Task: estimate the DFT-PBE result for the (110) surface of MnFeNi2 (P4mm) (5.2 Å film).
Answer: magnetic moment 1.9 Bohr magnetons per atom

Q: What does hybrid DFT (HSE06) give for Br6FeV (R3) (remark: not the ground state)?
A: The calculated band-gap energy is 0.0 eV.

Task: estimate the DFT-PBEsol result for neutral antisite chlorine on the arsenic sublattice in AsCa3Cl3 (Pm-3m) (pure-element reservoirs, 28-atom supercell).
Answer: formation enthalpy 0.8 eV

Q: What does DFT-PBEsol give for Bi substituting for Te (site 5 of 6) in a sheet of InSb3Te6 (1 in 12) (remark: doubtful)?
A: The electron work function is 4.6 eV.

Q: What does PET-MAD-S 1.6 (machine-learned potential) give for a (11-20)-oriented surface of WC-type NNb (8.8 Å thick)?
A: The specific surface energy is 3.3 J m⁻².

Task: estimate the PW91 result for manganochromite (Cr2MnO4) (remark: not the ground state).
Answer: ΔEf -1.8 eV/atom

Q: What does DFT-PBEsol give for a (0 1 0)-oriented surface of Al4Co3 (Cm) (5.4 Å thick)?
A: The electron work function is 4.2 eV.

Task: estimate the DFT-PBEsol result for SnO2 (P3221).
Answer: volume per atom 16 Å³ per atom
When SnO2 (P42/mnm) is measured, the volume is 11.92 Å³/atom (diffraction).